Simulation summary

| Formula | Symmetry | System | lab value | Theory | Remark | Result |
|---|---|---|---|---|---|---|
| Ba3Ti4O9 | R-3m | - | - | HSE06 | - | volume 13.4 Å³/atom |
| Sr(VO)2(PO4)2 | No. 43 | - | - | the RPA on the spins' coupling (on r2SCAN+U's orbitals) | too small to rank the orders | lead of parallel spins by the RPA 0.0 meV per magnetic atom |
| aphthitalite (tripotassium sodium disulfate) | - | - | volume = 14.59 Å³/atom (diffraction) | r2SCAN | - | volume 14.4 Å³/atom |
| Pd5P | C2/m | - | - | r2SCAN | - | energy of formation -0.34 eV/atom |
| tin sesquioxide | No. 148 | - | - | AFQMC on cohesion (with the RPA's size correction) | - | cohesive energy by AFQMC 4.671 eV per atom; share of the cohesive energy that comes from correlation 47 % |
| α-strontium metasilicate | - | - | - | G0W0 from r2SCAN, before the exciton | - | computed band gap by G0W0, before the exciton 7.83 eV |
| (11-24) CaCuSb surface | No. 194 | - | - | r2SCAN+rVV10 | - | surface energy 0.94 J/m2 |
| EuMg2H6 | No. 123 | - | - | r2SCAN | - | shear modulus 27 GPa; Young's modulus 67 GPa |
| MoBe3 | R-3m | - | - | r2SCAN | - | energy of formation -0.26 eV/atom |
| Sc4Ni3Sn4 | R3 | double counting: fixed, kelvin: 600 | - | PBEsol+DMFT at 600 K with a fixed double counting | - | magnetic ions' share of the states at the poorer edge of the gap by DMFT, taken as 0 if there is no gap or a wide band sets it 0.00 % |
| indium monosulfide | No. 58 | - | volume = 23.29 Å³/atom (diffraction) | r2SCAN | - | volume 24.9 Å³/atom |
| Ta3GaN | No. 221 | - | - | the RPA on the bulk modulus (on r2SCAN's orbitals) | - | bulk modulus by the RPA 230 GPa |
| (001) LaAgTa2O7 surface | No. 119 | - | - | r2SCAN | - | surface energy 0.49 J/m2 |
| Co4H | No. 164 | - | - | r2SCAN | - | computed band gap 0.00 eV |
| (103) BeZnSi2P4 surface | No. 121 | - | - | r2SCAN | - | surface energy 1.19 J/m2 |
| In2GeS | No. 122 | - | - | r2SCAN+rVV10 | - | net moment 0.00 μB/atom |
| Zn4MnTe4Se | No. 82 | - | - | r2SCAN | - | energy of formation -0.61 eV/atom |
| Li2CN2 | I4/mmm | start: r²SCAN | - | GW (G0W0 from r2SCAN) | - | computed band gap 6.38 eV |
| Rb2Mn3S4 | No. 72 | - | - | r2SCAN | - | shear modulus 17 GPa; Young's modulus 42 GPa |
| Ni7O8 | Fm-3m | - | - | r2SCAN+U | - | net moment 0.00 μB/atom |
| (001) MnIr5 surface | No. 10 | - | - | r2SCAN | - | work function 5.32 eV |
| Ti4O3N | Pm-3m | (310) surface | - | r2SCAN | perhaps lowered by a distortion | surface energy 1.38 J/m2 |
| wurtzite LiBr | P63mc | - | - | r2SCAN+rVV10 | - | electron mass in the lightest direction 0.41 mₑ; electron mass in the heaviest direction 0.42 mₑ; electrons' distance to the next band at their edge 2.05 eV; electrons' least distance to the next band, among the states near their edge 1.92 eV; distance from the electrons' edge to the other spin's 0.00 eV; hole mass in the lightest direction 1.04 mₑ |
| (11-20) Fe2Co3Al surface | No. 164 | - | - | r2SCAN | - | surface energy 2.65 J/m2 |